DFT results

Formula  Symmetry  System  lab value  Method  Mean atomic volume [Å^3/atom]
skippenite (Bi2Se2Te)  R-3m  at 1.5 GPa  Bi2Se2Te (R-3m) at ambient pressure: volume = 29.43 Å³/atom (diffraction)  PET-MAD-S 1.6+D3(BJ) (machine-learned potential)  29.5